{"formula": "Cu2SO5", "sg": "C2/m", "xc": "CAM-B3LYP", "calculated gap between filled and empty levels [eV]": 6.306, "largest spin moment on one atom [μB]": 0.783, "experiment": "ordered moment = 0.86 μB (monoclinic dolerophanite, for Cu, 1.5 K, neutron powder diffraction)"}